DFT results

Calculations on Cd3SeTe2 (Imm2) (+0.75% biaxial strain in the (010) plane) with r²SCAN yield a lattice constant a of 4.578 Å, a lattice constant b of 13.53 Å, a lattice constant c of 6.448 Å, a density of 5.582 g/cm³, a mean distance to the nearest neighbour of 2.730 Å and a shortest distance from Se to its first shell of neighbours of 2.668 Å.
With r2SCAN+rVV10, we obtain for tetragonal ordered AlP0.5As0.5 (P-4m2) (uniaxial strain ε = -1% along [110]) a theoretical band gap of 1.65 eV.
Calculations on trigonal ScCu2InO4 (P-3m1) (biaxially strained by +1% in the (0001) plane) with PBEsol yield a volume of 13.3 Å³ per atom.
With PW91, we obtain for trigonal RuCo2 (P-3m1) (remark: not the ground state) a density of states within about 0.2 eV of the Fermi level of 1.430 states/eV per atom, a mean Fermi velocity of 3.307 10⁵ m/s, a spin polarisation near the Fermi level of -23.13 % and a largest spin moment on one atom of 1.372 μB.
Calculations on orthorhombic WTiSiGe (Pmm2) with revTPSS (remark: doubtful: it includes the strain energy of another functional's geometry) yield an energy of formation of -0.32 eV per atom.
Calculations on monoclinic Ge6SSe3Te2 (Cm) with HSE03 yield a theoretical band gap of 0.45 eV.
With PET-OMAD-S (machine-learned potential), we obtain for tetragonal La2AuAgAl6 (P4mm) (uniaxial strain ε = -2% along [010]) a volume of 20.2 Å³ per atom.
With PBE+D3(BJ), we obtain for trigonal ZrHf2S4Se2 (P3m1) a volume of 22.5 Å³ per atom.
With PET-MAD-S 1.6 (machine-learned potential), we obtain for hcp cadmium (P63/mmc) (uniaxial strain ∥ [11-20]: +2.25%, transverse dimensions constant) an energy relative to the unstrained cell of 2.434 meV/atom and a uniaxial stress, positive in tension of 1.544 GPa.
Calculations on rhombohedral Li2NbSbO6 (R3) with PBE yield a volume of 10.7 Å³ per atom.
With PBEsol, we obtain for orthorhombic Li2HOCl (Pnma) (biaxially strained by +2.4% in the (001) plane) a volume of 14.8 Å³ per atom.
With LDA, we obtain for tetragonal KMgYN2 (P-4m2) (under 2 GPa) a mean electron mass of 0.33 electron masses.
Calculations on baddeleyite-type titanium dioxide (P21/c) with SCAN yield a theoretical band gap of 2.66 eV. Measurements on TiO2 (TiO2(B)) find a band gap of 3.0 eV (n-type).
Calculations on hexagonal ordered Si0.5Sn0.5 (P63mc) ((0001)-plane biaxial strain: +1%, cell clamped out of plane) with PBE (remark: without LO-TO splitting) yield a top optical phonon of 329 cm⁻¹.
With CHGNet 0.3.0 (machine-learned potential), we obtain for Ti3MoSi8 (C222) (+0.5% biaxial strain in the (001) plane) an energy relative to the unstrained cell of 0.451 meV/atom and a mean in-plane stress, positive in tension of 0.971 GPa.
Calculations on Ga2Te5 (I4/m) with LDA yield a theoretical smallest direct gap of 0.929 eV. In experiments on Ga2Te5 (I4/m), the smallest direct gap is 1.36 eV (film, optical absorption corrected for scattering).